Hg2MnTeO6 in R-3 by hybrid DFT (HSE06) → volume 12 Å³/atom
ScCrH4 (scandium chromium hydride) in No. 123 by DFT (r2SCAN) → volume 8 Å³/atom
B6As3S in P-3m1 by r2SCAN+rVV10 → volume 15 Å³/atom
La2NiScO6 (lanthanum nickel scandium oxide) in No. 12 by r2SCAN+U → volume 12 Å³/atom
Pt-Cu-Al compound PtCuAl in No. 194 by DFT (r2SCAN) → volume 14 Å³/atom
Mg4V4B6O5 in No. 166 by DFT-PBE → volume 9 Å³/atom
LuNi2Si2 (lutetium nickel silicide) in No. 139 by DFT (r2SCAN) → volume 14 Å³/atom
Ba3Cu2Cd4Ge6 (barium copper cadmium germanide) in No. 139 by DFT (r2SCAN) → volume 23 Å³/atom
Li2Ce2Si3 (lithium cerium silicide) in No. 63 by DFT-PBE → volume 19 Å³/atom
PbI2 (lead iodide) in No. 141 by DFT-PBE → volume 50 Å³/atom; vs measured: PbI2 (R-3m): volume = 41.84 Å³/atom (diffraction)
MgHgBr4 (magnesium mercury bromide) in No. 166 by HSE06+D3 → volume 27 Å³/atom
CsNaBiSb (cesium sodium bismuth antimonide) in No. 19 by r2SCAN+rVV10 → volume 41 Å³/atom
Co2Pt8Ge (cobalt platinum germanide) in No. 123 by DFT (r2SCAN) → volume 15 Å³/atom
Al3BC3 in No. 173 by DFT (r2SCAN) → volume 10 Å³/atom
Ca2ScAlO5 (calcium scandium aluminum oxide) in No. 9 by DFT (r2SCAN) → volume 13 Å³/atom
LiNiO2 in C2/m by DFT (r2SCAN) → volume 8 Å³/atom